MoWBC2 (Imm2), 3 + 3 superlattice
functional: optPBE-vdW
volume: 9.5 Å³ per atom

GaNZr3 (No. 63)
functional: PBEsol
calculated band gap: 0.00 eV

Ge2Ni3Pd (No. 99)
functional: EV93
density of states within about 0.4 eV of the Fermi level: 0.274 states/eV per atom

CoNiSc2Zn2 (No. 51), superlattice with a 2 + 2 repeat
functional: r2SCAN
density: 6.346 g/cm³
mean distance to the nearest neighbour: 2.598 Å
lattice constant a: 5.011 Å
lattice constant b: 5.126 Å
lattice constant c: 13.78 Å
mean distance from Co to its 12 nearest neighbours: 2.705 Å

Ag2AlGaO4 (No. 166), superlattice with a 1 + 1 repeat
functional: r2SCAN+D3(BJ)
electron effective mass: 0.42 electron masses

BiCdSbZn2 (No. 156), superlattice with a 1 + 1 repeat
functional: r2SCAN
volume: 25.0 Å³ per atom

Cr3Ge (No. 194)
functional: r2SCAN
density of states within about 0.4 eV of the Fermi level: 0.892 states/eV per atom

HfRuSc (No. 47), superlattice with a 1 + 1 repeat
functional: PET-OMAD-S (machine-learned potential)
formation energy: -0.43 eV per atom

B2 IrAl (Pm-3m)
functional: PBEsol
calculated band gap: 0.00 eV

PtV4 (No. 166)
functional: PBEsol
density of states within about 0.4 eV of the Fermi level: 1.115 states/eV per atom

La2AgAuIn6 (P4mm), 1 + 1 superlattice
functional: r2SCAN+rVV10
remark: doubtful: differences from other cells or methods may come from unequal k-meshes, smearings or other settings
density of states within about 0.4 eV of the Fermi level: 0.327 states/eV per atom

AsAuEu (No. 194)
functional: r2SCAN
magnetic moment: 2.33 μB per atom
experimental value: saturation moment per atom = 2.4 μB (in a saturating field, in the basal plane, 1.7 K, magnetisation isotherm)